Computed values

MgMoO4 (P21/c, No. 14) by r²SCAN -> heat of formation -2.42 eV atom⁻¹ [measured: MgMoO4 (C2/m): formation enthalpy = -1400 kJ/mol, or -2.419 eV/atom (298 K, Kubaschewski's thermochemical tables)]
CrO (P42/mmc, No. 131) by r²SCAN (remark: not the ground state; without LO-TO splitting) -> maximum zone-center phonon frequency (no LO-TO splitting) 661 cm-1
WN2 (Fd-3m, No. 227) by r²SCAN (remark: without LO-TO splitting) -> maximum zone-center phonon frequency (no LO-TO splitting) 1251 cm-1
InSeS (P21/c, No. 14) by LDA (remark: doubtful: it includes the strain energy of another functional's geometry) -> heat of formation -0.41 eV atom⁻¹